BaPbTe2 (R3m); B3LYP; calculated energy band gap: 2.40 eV
3R-MoSe2 (R3m), -3% uniaxial strain along [11-20], other dimensions held; LDA (remark: without LO-TO splitting); ω_max(Γ): 352 cm⁻¹ [expt.: MoSe2 (2H, P63/mmc): highest zone-centre phonon = 353 cm⁻¹ (few layers, film, 2 layers, 300 K, confocal Raman)]
NbW (Cmme); PBEsol; density of states within about 0.2 eV of the Fermi energy: 0.634 states/eV per atom; mean carrier speed at the Fermi energy: 6.177 10⁵ m/s; VRH shear modulus G: 93.93 GPa; Young's modulus (Voigt–Reuss–Hill average): 250.0 GPa; Poisson's ratio (Hill): 0.331; isotropic aggregate VP: 5.165 km s⁻¹
Sr4Rh4PbSi3 (I4mm); PBEsol; lowest zone-centre optic mode frequency (negative when imaginary): 75.27 cm⁻¹
BaSrLa2Pt8 (Immm), on the lattice of BaSrLa2Au8; WC; density of states within about 0.4 eV of the Fermi energy: 0.587 states/eV per atom
BaCu2TiS3Se (P1); PET-OMat-S (machine-learned potential); ΔEf: -1.08 eV per atom
Mn2Fe2HfZrSi4 (C222), under +5.4% shear between [010] and [001]; AM05; magnetic moment per atom: 0.75 μ_B/atom
RaSr2Se3 (P-3m1); vdW-DF2; volume: 36.0 Å³ per atom
FrRbTiCl6 (F-43m); EV93 (remark: doubtful); me*: 3.52 m_e
Bi2SiO5 (Cmc21), +1.2% shear strain between [001] and [010]; r2SCAN; strain energy Es: 0.304 meV/atom; shear stress: 0.585 GPa
K2Ca2BiAs (P4mm), +1.5% biaxial (001) strain at constant perpendicular cell length; PBEsol (remark: doubtful); ε∞ (isotropic average): 6.689; orientationally averaged refractive index in the long-wavelength limit: 2.586
Zr4Au (I4/mmm); HSE06; calculated energy band gap: 0.00 eV
In3PtSn8 (Pm-3m); HSE06; calculated energy band gap: 0.00 eV
LuTaN2 (P63/mmc); mBEEF; volume: 11.5 Å³ per atom
epsilon-titanium(II) oxide, -2.4% biaxial (10-10) strain at constant perpendicular cell length; PBEsol; lowest zone-centre optic mode frequency (negative when imaginary): 262.6 cm⁻¹
CsRbCdZrO4 (I-4); LDA; volume: 20.2 Å³ per atom
MoWPt10 (C2/m); EAM (force field); transverse acoustic velocity vT in polycrystalline form: 1.530 km s⁻¹; Debye temperature ΘD from the average sound velocity: 207.6 K
cubic Laves phase NbCo2; BLYP; density of states within about 0.2 eV of the Fermi energy: 1.750 states/eV per atom
Hf2WS3Te3 (P3m1); r²SCAN+rVV10 (remark: without LO-TO splitting); ω_max(Γ): 323 cm⁻¹
ZrAlSe (P4/nmm); optPBE-vdW; ΔEf: -0.89 eV per atom
NbIrLi (P-62m); PET-OMat-S (machine-learned potential); volume: 15.0 Å³ per atom
In3Al3PN5 (P3m1); HSE06; calculated energy band gap: 0.00 eV
Cd4SSe2Te (R3m), -2% biaxial strain in the (10-10) plane; HISS; volume: 28.5 Å³ per atom
BiSb3S4Te2 (Cm); r²SCAN+D3(BJ); ΔEf: -0.31 eV per atom